With G0W0+BSE, we obtain for ordered KGa₀.₅In₀.₅O₂ (P2/m) a BSE refractive index at 589 nm of 1.926. With HSE06+BSE, we obtain for Ba₂BiNbO₆ (R3̄) a BSE refractive index at 589 nm of 2.531. With HSE06+BSE, we obtain for NaLiSrBr₄ (Cm) (at a pressure of 2 GPa) a BSE refractive index at 589 nm of 1.933. Calculations on GaAl7N8 (Cmmm) (-2% biaxial strain in the (001) plane) with HSE06+BSE yield a BSE refractive index at 589 nm of 2.326. With HSE06+BSE, we obtain for wurtzite-derived BeSiN₂ (at a pressure of 10 GPa) a BSE refractive index at 589 nm of 2.150. With HSE06+BSE, we obtain for Ga₂AlN₃ (I4̄m2) a BSE refractive index at 589 nm of 2.365. Calculations on Ba₂TlTaO₆ (Fm3̄m) with HSE06+BSE yield a BSE refractive index at 589 nm of 2.368. Calculations on ordered Ba₀.₅Sr₀.₅Al₂S₂Se₂ (C222) with HSE06+BSE yield a BSE refractive index at 589 nm of 2.426. With HSE06+BSE, we obtain for Sr₂GeO₄ (I4/mmm) a BSE refractive index at 589 nm of 2.005. Calculations on Na₂TaBiO₆ (R3) ((0001) biaxial strain, ε = +0.8%) with HSE06+BSE yield a BSE refractive index at 589 nm of 2.508. With HSE06+BSE, we obtain for AlB₂N₃ (Imm2) (at a pressure of 10 GPa) a BSE refractive index at 589 nm of 2.172. Calculations on PbSH₂ (Cm) with HSE06+BSE yield a BSE refractive index at 589 nm of 2.888. Calculations on GaAl₂N₃ (P4/nmm) (at a pressure of 5 GPa) with HSE06+BSE yield a BSE refractive index at 589 nm of 2.327. When GaAl2N3 (alloy, P63mc) is measured, the refractive index is 2.176 (film, in the basal plane, prism coupling at 632.8 nm). With HSE06+BSE, we obtain for Mg4HfSnO8 (F-43m) a BSE refractive index at 589 nm of 1.960. With HSE06+BSE, we obtain for CsK₂I₃ (P3̄m1) (at the lattice parameters of RbK₂I₃) a BSE refractive index at 589 nm of 1.944. With HSE06+BSE, we obtain for LiZrNO (Pmmn) a BSE refractive index at 589 nm of 2.637. Calculations on TlNbO4 (P2/c) with G0W0+BSE yield a BSE refractive index at 589 nm of 2.455. With HSE06+BSE, we obtain for Ge₃HfO₈ (C2/m) a BSE refractive index at 589 nm of 2.059. Calculations on CaZrGe₂O₇ (C2) with HSE06+BSE yield a BSE refractive index at 589 nm of 1.962. Calculations on CdLaLuSiO₆ (R3) (at the lattice parameters of MgLaLuSiO₆) with HSE06+BSE yield a BSE refractive index at 589 nm of 2.112. Calculations on rock-salt ZnO (Fm-3m) with HSE06+BSE yield a BSE refractive index at 589 nm of 2.227. In the lab, ZnO (wurtzite, P63mc) shows a refractive index of 2 (300 K). With HSE06+BSE, we obtain for CdAl₂S₄ (P4̄2m) (at the lattice parameters of MgAl₂S₄) a BSE refractive index at 589 nm of 2.418. Calculations on Ba₂CaSiO₅ (P4̄2m) with HSE06+BSE yield a BSE refractive index at 589 nm of 1.900. With HSE06+BSE, we obtain for Ba₃B₂Sn₃O₁₂ (P6̄2m) (at the lattice parameters of Ba₃B₂Ti₃O₁₂) a BSE refractive index at 589 nm of 1.889. Calculations on La₃InCu₄O₈ (R3̄m) with HSE06+BSE yield a BSE refractive index at 589 nm of 2.350. Calculations on HgF (I4/mmm) with HSE06+BSE yield a BSE refractive index at 589 nm of 2.566. With HSE06+BSE, we obtain for Rb2MgSiS4 (I-42m) a BSE refractive index at 589 nm of 2.188. Calculations on HfSnO4 (Cmmm) with HSE06+BSE yield a BSE refractive index at 589 nm of 2.082. With G0W0+BSE, we obtain for wurtzite GaN (P6₃mc) a BSE refractive index at 589 nm of 2.498. Experimentally, it has a refractive index of 2.3 (wurtzite, 300 K). With G0W0+BSE, we obtain for Mg₂NCl (P6₃/mmc) a BSE refractive index at 589 nm of 2.184. With HSE06+BSE, we obtain for ZnHfO₃ (R3c) a BSE refractive index at 589 nm of 2.169. Calculations on ScInAl₂O₆ (P3̄m1) with HSE06+BSE yield a BSE refractive index at 589 nm of 1.995.